Calculated properties

Compound, Symmetry, Case, Functional, Remark, Result, observed
PdRb2H4(100) surface, P42/mnm, film thickness 8.7 Å, PET-OMAD-S (machine-learned potential), -, surface energy 0.20 J/m², -
2H-WS2, P63/mmc, "Au substituting for W, 1 in 8", HSE06+D3(BJ), "doubtful: a hybrid seldom loses a moment, so this one has probably kept a false state from its start", calculated widest gap near the Fermi level 0.318 eV; calculated gap between filled and empty levels 0.000 eV; net spin moment of the cell 0.000 μB; largest spin moment on one atom 0.000 μB, "undoped WS2 (2H, P63/mmc): band gap = 1.35 eV"
Bi2HgSn2(100) surface, P4/mbm, film thickness 12.9 Å, r2SCAN, -, mean distance to the nearest neighbour 3.159 Å; distance between the film's outermost nuclei 11.36 Å; shortest distance between two atoms 3.094 Å, -
MoTiW2Te8, P-6m2, "neutral antisite Mo on the Te sublattice (site 2 of 4), 36 atoms per supercell", HSE06, -, density of states within about 0.4 eV of the Fermi level 0.199 states/eV per atom, -
ordered PtS0.5Se1.5, -, "neutral Se vacancy (site 6 of 6) in a sheet, 36-atom cell, μi = μi(pure element)", HSE06, -, formation energy 2.21 eV, -
MgMo4Ir5, P4/mmm, "(110) surface, 3.9 Å film", PBEsol, -, work function 4.66 eV, -
Mn2CaC2, Fddd, -, PBEsol+DMFT, -, largest lasting moment of a d shell in the paramagnet 0.670 μB; largest instantaneous moment of a d shell 1.971 μB; mass enhancement of the quasiparticles 1.764, -
Fe7Co, Pmmm, "neutral Co vacancy, 32-atom cell", r2SCAN, -, density of states within about 0.4 eV of the Fermi level 0.637 states/eV per atom; spin polarisation near the Fermi level -56.92 %; net spin moment of the cell 80.18 μB; largest spin moment on one atom 2.957 μB, -
Fe2BaH6, -, "(10-11) thin film, approximately 9 Å thick, indexed in the unit cell of the ordered structure", vdW-DF-cx, -, work function 3.38 eV, -
ordered Sn0.4Ge0.6, I41, "neutral Ge interstitial, 30-atom simulation cell, Sn-rich chemical potentials", PET-MAD-S 1.6 (machine-learned potential), -, formation energy 2.65 eV, -
Zn2CuMgSe4(100) surface, I-42m, film thickness 14.0 Å, SOGGA, -, work function 5.17 eV, -
Ni2Hf6CO, C2/m, -, PBEsol, -, formation energy -1.01 eV per atom, -
NiPt4Co4(110) surface, I4/mmm, film thickness 11.2 Å, PET-OMat-S (machine-learned potential), -, surface energy 2.38 J/m², -
NbLiCl6, R-3, "W dopant on a Nb site, site fraction 1/4", r2SCAN, -, net spin moment of the cell 0.994 μB; largest spin moment on one atom 0.771 μB, -
Co2Ni3Si10, I4/mmm, "Sb substituting for Si (site 3 of 3), 10% Sb", vdW-DF2, -, density of states within about 0.4 eV of the Fermi level 0.337 states/eV per atom, -
Mn12La, I4/mmm, "neutral Mn vacancy (10-fold site), 26-atom simulation cell, Mn-rich chemical potentials", PBEsol, doubtful, formation energy 2.10 eV, -
Y3La2, R-3m, -, r2SCAN+SOC, -, volume 34.6 Å³ per atom, -
AlIrRuZr, F-43m, -, PBEsol, -, volume 15.3 Å³ per atom, -
CuPtSb, Cmce, -, PBEsol, -, formation energy -0.23 eV per atom, -
ZnNiPtHf, F-43m, "neutral antisite Zn on the Pt sublattice, 32-atom cell, μi = μi(pure element)", r2SCAN, -, formation energy 1.64 eV, -
Rh2AsBi(010) surface, P21/c, film thickness 9.8 Å, r2SCAN+SOC, -, work function 4.53 eV, -
SrCo2Ga2, I4/mmm, "(100) surface, 8.3 Å film", HISS, -, work function 3.67 eV, -
Mo, -, "Ce at a substitutional site, site fraction 1/32", PBEsol, doubtful, density of states within about 0.4 eV of the Fermi level 0.660 states/eV per atom, -
Ba4As2ClI, P2/m, "neutral As interstitial, 32-atom cell, μi = μi(pure element)", HSE06, doubtful: it includes the strain energy of another functional's geometry, formation energy 0.98 eV, -
Mo3Ta2S5Se5, Cm, "2D sheet, 2 ML", HISS, -, density of states within about 0.2 eV of the Fermi level 0.267 states/eV per atom, -
IrKF6, -, "(11-20) thin film, ≈8-Å-thick layer with the outermost F substituted by Br, indices in the ordered crystal's lattice basis", r2SCAN, "doubtful: the cells may be in different spin or electronic states, so their differences needn't come from the stated change", calculated band gap 0.39 eV, -
Ru2B3C, Fmm2, -, LDA, -, calculated band gap 0.00 eV, -
SnGeSe2, -, "Br substituting for Se (next to 2 Ge and 1 Sn) in a sheet, 1 in 16", PBEsol, doubtful, work function 3.74 eV, -
ZnCd2Te3(010) surface, Cc, film thickness 13.5 Å, HSE06, -, calculated smallest direct gap 2.118 eV, -
Pt4Rh3Cr2(001) surface, C2/m, film thickness 7.6 Å, r2SCAN, not the ground state; doubtful, work function 4.68 eV, -
MnAu8Cu2, C2/m, "(001) surface, 12.1 Å film", HSE06, -, work function 4.54 eV, -
InAg2Ca, -, "(10-10) thin film, ≈8-Å-thick layer with the outermost Ag substituted by Cu, indices in the ordered crystal's lattice basis", HSE06, -, calculated band gap 0.00 eV, -